| Compound | Space group | System | Theory | Remark | Result | experiment |
|---|---|---|---|---|---|---|
| ZrSr₆O₈ | No. 225 | - | rigid-ion Morse (force field) | - | longitudinal speed of sound in a polycrystal 5.176 km/s; transverse speed of sound in a polycrystal 2.945 km/s; elastic Debye temperature 373.9 K | - |
| α-elemental tin | - | +1% equibiaxial strain in (111) | DFT (r2SCAN) | - | volume 35.9 Å³/atom | unstrained Sn (Fd-3m): volume 34.19 Å³/atom (diffraction) |
| BiBa₂KO | No. 123 | - | MACE-MPA-0 (machine-learned potential) | - | elastic constant C44 20.00 GPa; Poisson's ratio (Hill average) 0.265; longitudinal speed of sound in a polycrystal 3.457 km/s; transverse speed of sound in a polycrystal 1.955 km/s; elastic Debye temperature 202.9 K | - |
| zirconium trisulphide (ZrS₃) | No. 11 | uniaxial strain ε = -1.5% along [010] | HSE06+D3(BJ) | - | theoretical band gap 1.69 eV | unstrained ZrS3 (monoclinic, P21/m): optical gap 2.17 eV (single crystal, optical transmission) |
| CsRbAuI | F-43m | - | hybrid DFT (HSE06) | - | volume 44.1 Å³/atom | - |
| HfTeHI | No. 8 | - | HSE06+D3 | - | lattice constant a 3.714 Å; lattice constant c 22.50 Å; density 8.044 g/cm³; mean distance to the nearest neighbour 2.519 Å; mean distance from Te to its 6 nearest neighbours 2.883 Å | - |
| Zn2SnSiP4 | I-4 | - | optB88-vdW | doubtful: it includes the strain energy of another functional's geometry | formation energy -0.26 eV/atom | - |
| Sn₂Ni₂ScLa | No. 164 | under 1 GPa | DFT (r2SCAN) | - | lowest optical phonon at the zone centre (negative if imaginary) 91.96 cm⁻¹ | - |
| Zr2Zn2GaSn | P-6m2 | - | DFT (PBEsol) | - | volume 17.9 Å³/atom | - |
| Hf3Pb | Pm-3m | - | HISS | without LO-TO splitting | highest zone-center phonon 138 cm-1 | - |
| MnC₂N₂SeS | No. 8 | - | r²SCAN+rVV10 | not the ground state | formation energy -0.06 eV/atom | - |
| GaZn₂CaSi | No. 119 | - | DFT (PBEsol) | - | resistivity times mean free path, ρλ (along c) 59.43 10⁻¹⁶ Ω m² | - |